Computed values

- CoNiB2 (Amm2), -3% biaxial strain in the (001) plane: GGA-PBEsol mean atomic volume 7.4 Å³/atom
- monoclinic ZnCd₆SeTe₆ (Cm): GGA-PBE mean atomic volume 34.3 Å³/atom
- trigonal AlGaN₂ (P3m1): r²SCAN mean atomic volume 10.9 Å³/atom
- tetragonal MnTiPb₂O₆ (P4/mmm): GGA-PBE mean atomic volume 12.1 Å³/atom
- Ruddlesden-Popper Zr₂Ba₃S₇ (I4/mmm), -1.6% isotropic strain within the (001) plane: PET-MAD-S 1.6 (machine-learned potential) mean atomic volume 26.3 Å³/atom [experiment: unstrained Zr2Ba3S7 (I4/mmm): volume 26.55 Å³/atom (295 K, diffraction)]
- trigonal Ga₂AlLi₂As (P3m1): GGA-PBEsol mean atomic volume 17.9 Å³/atom
- tetragonal In₆P₃As₂Sb (P-4m2), 4 GPa: GFN1-xTB (tight binding) mean atomic volume 26.6 Å³/atom
- LaLuO3 (P3m1), +1.2% biaxial strain in the (0001) plane: TPSS mean atomic volume 14.6 Å³/atom
- monoclinic Ni₃CoGe₄ (Pm), -1.2% isotropic strain within the (001) plane: PET-OMat-S (machine-learned potential) mean atomic volume 13.4 Å³/atom
- monoclinic Sn₈Pb₂Se₅Te₅ (Cm), -2.4% isotropic strain within the (001) plane: GGA-PBEsol mean atomic volume 28.3 Å³/atom
- Sn2GeSi2 (R3m), -1% biaxial strain in the (0001) plane: LDA mean atomic volume 24.7 Å³/atom
- SiWO5 (I4mm): PET-OMAD-S (machine-learned potential) mean atomic volume 14.8 Å³/atom
- trigonal MoVN₂ (P3m1), -1% isotropic strain within the (0001) plane: GGA-PBEsol mean atomic volume 9.0 Å³/atom
- orthorhombic SnAu₆Ge (Pmm2): r²SCAN mean atomic volume 18.4 Å³/atom
- triclinic PbV₆Zr₂O₁₈ (P-1): PBE+U mean atomic volume 11.6 Å³/atom
- 4H-germanium carbide, -2% isotropic strain within the (0001) plane: r²SCAN mean atomic volume 11.5 Å³/atom